First-principles data

* F₂Tl [P4/mmm]: DFT-HSE06 net moment 0.00 μB/atom
* BeB2S4 [P42/m]: DFT-HSE06 calculated least direct gap 3.73 eV
* CaGe₂ [P6₃mc]: DFT-r2SCAN density 4.38 g/cm³, energy above competing phases -51 meV/atom, cohesive energy 3.84 eV/atom, states at Fermi level 0.09 per eV per atom
* CuF₇FeRb [Pc]: DFT-HSE06 band gap by HSE06 2.74 eV
* BrF₅ [I4]: DFT-HSE06 calculated least direct gap 5.48 eV
* Na5Au4O8F [C2/m]: DFT-r2SCAN density 7.35 g/cm³, energy above competing phases 8 meV/atom, cohesive energy 3.49 eV/atom
* AsCl₆Cs₂In [Fm3̄m], gap: HSE06, wavelength: 589, thickness: 500: r2SCAN+rVV10 with independent particles and HSE06's gap electronic permittivity by independent particles 8.01
* Ir₃Zn [Pm3̄m]: DFT-PBE calculated band gap 0.00 eV
* BeCr₁₂GeO₂₁ [R3], gap: own, wavelength: 589, thickness: 500: r2SCAN+U with independent particles and r2SCAN+U's gap, at long wavelengths long-wave refractive index by independent particles 2.37, long-wave birefringence by independent particles 0.029
* Lu2TiO5 [C2/c]: DFT-PBE net moment 0.00 μB/atom
* BaBiO2Br [Cmcm]: DFT-HSE06 calculated band gap 4.22 eV
* Cs3AcCl6 [R-3]: DFT-PBE net moment 0.00 μB/atom
* N₃Pa₂Ti [Immm]: DFT-r2SCAN net moment 0.00 μB/atom
* Li5Ga2 [R-3m]: DFT-PBE volume 15.8 Å³/atom
* AlF₆LiNa₂ [Fm3̄m]: DFT-r2SCAN electronic permittivity by r2SCAN 1.89
* Cl₆PdTl₂ [Fm3̄m]: an optimally tuned hybrid with spin-orbit coupling calculated band gap 2.39 eV
* AsLaRh [P6₃/mmc]: DFT-PBE energy of formation -1.12 eV/atom
* LuO₄Ta [P4/nbm]: r2SCANh calculated least direct gap 5.60 eV, density 10.02 g/cm³; vs experiment: LuO4Ta (phase not stated): density = 9.75 g/cm³
* Br₃InTl₂ [P3̄m1]: DD-RSH-CAM with spin-orbit coupling calculated band gap 1.87 eV
* LaRbSe₂ [R3̄m]: r2SCAN+rVV10 density 4.70 g/cm³, energy above competing phases -143 meV/atom, cohesive energy 4.69 eV/atom
* CuLa₂O₆Sc [P2₁/c]: DFT-r2SCAN energy of formation -3.00 eV/atom
* Co2I3Cl [P21]: r2SCAN+rVV10 largest atomic moment 2.36 μB, magnetisation 0.00 T, lead of parallel spins over the best other order -48 meV per magnetic atom
* Al₂GaP₃ [P4̄m2]: r2SCANh calculated least direct gap 2.32 eV, density 2.94 g/cm³, energy above competing phases 2 meV/atom
* RbMgSb [P4/nmm]: DFT-HSE06 calculated least direct gap 1.70 eV
* 2H-Se₂W [P6₃/mmc]: r2SCAN+D4 volume 20.8 Å³/atom; vs experiment: volume = 20.26 Å³/atom (diffraction)
* Cl₃CsCu [I4/mmm]: r2SCAN+rVV10 density 4.00 g/cm³, cohesive energy 3.24 eV/atom
* Ba₂IN [R3̄m]: r2SCAN+rVV10 net moment 0.00 μB/atom
* La₂LiNaS₄ [R3̄m]: r2SCAN+rVV10 net moment 0.00 μB/atom
* Cl₂O₂W [Fmm2]: DFT-r2SCAN volume 21.6 Å³/atom
* A-Gd₂O₃: DFT-r2SCAN largest atomic moment 6.83 μB, magnetisation 0.00 T, lead of parallel spins over the best other order -4.6 meV per magnetic atom
* ZrNi4Cu [F-43m]: DFT-r2SCAN volume 12.3 Å³/atom
* Br₃CsPb [P6₃mc]: HSEsol energy of formation -1.37 eV/atom